Simulation summary

According to SevenNet-l3i5 (machine-learned potential), Cs2SnGeI6 (No. 83) has a formation energy per atom of -1.00 eV atom⁻¹.

At the PBE level, c-BN shows a formation energy per atom of -1.20 eV atom⁻¹. When it is measured, the formation enthalpy is -1.379 eV/atom (cubic (c-BN), 298 K).

At the PET-OMat-S (machine-learned potential) level, TiSSe (No. 12) (remark: doubtful: it includes the strain energy of another functional's geometry) shows a formation energy per atom of -1.17 eV atom⁻¹.

At the PBE level, B2 CoTi shows a formation energy per atom of -0.40 eV atom⁻¹. In experiments on it, the formation enthalpy is -82.6 kJ/mol (298 K, direct synthesis calorimetry).

At the PET-OMat-S (machine-learned potential) level, Co4Fe2InGe (No. 129) shows a formation energy per atom of -0.06 eV atom⁻¹.

According to r²SCAN, InScO3 (No. 194) has a formation energy per atom of -2.78 eV atom⁻¹.

According to PBE, ScNb (No. 166) has a formation energy per atom of 0.22 eV atom⁻¹.

According to PBEsol, TiTaRuPt (No. 47) has a formation energy per atom of -0.58 eV atom⁻¹.

According to PBEsol, HfZr2N3 (No. 187) has a formation energy per atom of -1.90 eV atom⁻¹.

At the PBE level, ScGaN2 (Fd-3m) (remark: doubtful: it includes the strain energy of another functional's geometry) shows a formation energy per atom of -0.91 eV atom⁻¹.

At the BLYP level, LaYRu6Sn4 (No. 191) shows a formation energy per atom of -0.06 eV atom⁻¹.

According to LDA, WPBr (No. 187) has a formation energy per atom of -0.05 eV atom⁻¹.

At the PBE+rVV10L level, Sn3GeO8 (No. 12) shows a formation energy per atom of -1.71 eV atom⁻¹.

At the r²SCAN level, SnGeSeTe (No. 160) (remark: doubtful: it includes the strain energy of another functional's geometry) shows a formation energy per atom of -0.20 eV atom⁻¹.

At the PET-MAD-S 1.6 (machine-learned potential) level, SiGe7 (No. 38) shows a formation energy per atom of 0.12 eV atom⁻¹.

At the r²SCAN level, NaCuH2S2 (No. 5) shows a formation energy per atom of -0.44 eV atom⁻¹.